First-principles data

According to DFT-r2SCAN, the point defect Al$_{Sn}$ in β-tin (dopant: Al, 12.5%) has an average DOS within approximately ±0.4 eV of the Fermi level of 0.459 states/eV per atom.
According to rSCAN, WSiC$_2$ (space group #156) has an average DOS within approximately ±0.4 eV of the Fermi level of 0.324 states/eV per atom.
At the optB88-vdW level, the point defect V$_{Ge}^{0}$ (site 3 of 3) in ordered NbMoGe$_{1.5}$Si$_{2.5}$ (space group #38) (36-atom supercell) shows an average DOS within approximately ±0.4 eV of the Fermi level of 0.396 states/eV per atom.
According to DFT-PBE, ordered Mg$_{0.5}$Cd$_{0.5}$Te (space group #123) has an average DOS within approximately ±0.4 eV of the Fermi level of 0.196 states/eV per atom.
At the DFT-PBE level, the point defect Co$_{Fe}$ in Fe-Ni compound FeNi$_2$ (space group #139) (dopant: Co, 20%) shows an average DOS within approximately ±0.4 eV of the Fermi level of 0.941 states/eV per atom, a near-E$_F$ spin polarization of -52.78 %, a cell spin magnetic moment of 18.35 μB and a largest local magnetic moment (spin contribution) of 2.682 μB.
According to DFT-PBEsol, Co (space group Fm-3m) has an average DOS within approximately ±0.4 eV of the Fermi level of 1.171 states/eV per atom, a near-E$_F$ spin polarization of -50.33 % and a largest local magnetic moment (spin contribution) of 1.604 μB. When Co (cubic close-packed (fcc), nanocrystalline, Fm-3m) is measured, the ordered moment is 1.8 μB (film, 21.6 nm, for Co, 300 K, SQUID magnetometry).
According to DFT (LDA), the point defect Al$_{B}$ (next to 2 B, 2 Co, 3 Fe and 2 Ni) in Fe$_2$CoNiB$_4$ (iron cobalt nickel boride) (space group #6) (dopant: Al, 12.5%) has an average DOS within approximately ±0.4 eV of the Fermi level of 0.570 states/eV per atom, a near-E$_F$ spin polarization of -26.44 %, a cell spin magnetic moment of 1.633 μB and a largest local magnetic moment (spin contribution) of 0.610 μB.
At the DFT-r2SCAN level, the point defect Ru$_{Co}^{0}$ in Mo-Ru-Co compound Mo$_2$RuCo (space group #123) (32-atom supercell) shows an average DOS within approximately ±0.4 eV of the Fermi level of 0.873 states/eV per atom.
At the AM05 level, W$_2$NbVO$_8$ (tungsten niobium vanadium oxide) (space group #35) shows an average DOS within approximately ±0.4 eV of the Fermi level of 0.411 states/eV per atom and a largest local magnetic moment (spin contribution) of 0.001 μB.
According to DFT-r2SCAN, the Ag-Cu-Ni-Sn compound AgCuNiSn (space group #6) has an average DOS within approximately ±0.4 eV of the Fermi level of 0.423 states/eV per atom.
At the DFT (LDA) level, the point defect Pt$_{Ni}$ in Ru-Ni compound RuNi (space group #166) (6.25% Pt doping, in-plane biaxial strain of -0.8%, (0001) orientation (pseudocubic {111})) shows an average DOS within approximately ±0.4 eV of the Fermi level of 1.327 states/eV per atom.
According to DFT-PBE, S substituting for C (site 4 of 4) in TaMo2C3 (space group P-6m2) (16.7% S) has an average DOS within approximately ±0.4 eV of the Fermi level of 0.205 states/eV per atom.